DFT results

Task: estimate the r2SCAN+D3(BJ)-ATM result for YScGe2O7 [C2] (ε_biax = -0.8% in the (001) plane).
Answer: volume 13 Å3/atom

Task: estimate the HSE06 result for Ag2HgSiSeTe3 [Cm].
Answer: volume 30 Å3/atom

Task: estimate the r²SCAN result for SrNi2Si2 [I4/mmm] (ε_biax = -2.4% in the (001) plane).
Answer: volume 16 Å3/atom

Q: What does r²SCAN give for Ge3SSeTe [Cm]?
A: The volume is 25 Å3/atom.

Q: What does PET-OMat-S (machine-learned potential) give for Cu3Ti [Fm-3m]?
A: The volume is 13 Å3/atom.

Q: What does rVV10 give for Hf2SnSTeSe4 [P1]?
A: The volume is 27 Å3/atom.

Task: estimate the HSE06 result for ordered GaP0.8Sb0.2 [R3m] (P = 1.5 GPa).
Answer: volume 22 Å3/atom

Q: What does LDA give for lanthanum orthoniobate (LaNbO4) [Cmc2_1]?
A: The volume is 13 Å3/atom.
In experiments on LaNbO4 (C2/c), the volume is 13.85 Å³/atom (diffraction).